{"compound": "hexagonal Bi2 Ga1 In1 S6", "space_group": "P-6m2, no. 187", "method": "PBE", "volume per atom [A^3/atom]": 26}
{"compound": "cubic SrTiO3", "space_group": "Pm-3m", "method": "PBE", "volume per atom [A^3/atom]": 12, "experimental value": "volume 11.85 Å³/atom (diffraction)"}
{"compound": "KH2PO3S", "space_group": "Cm", "method": "optB88-vdW", "volume per atom [A^3/atom]": 14, "experimental value": "volume 14.40 Å³/atom (293 K, diffraction)"}
{"compound": "R8 Ge", "space_group": "R-3, no. 148", "system": "ε_biax = +1% in the (0001) plane", "method": "GFN1-xTB (tight binding)", "volume per atom [A^3/atom]": 23, "experimental value": "unstrained Ge (Fd-3m): volume 22.63 Å³/atom (diffraction)"}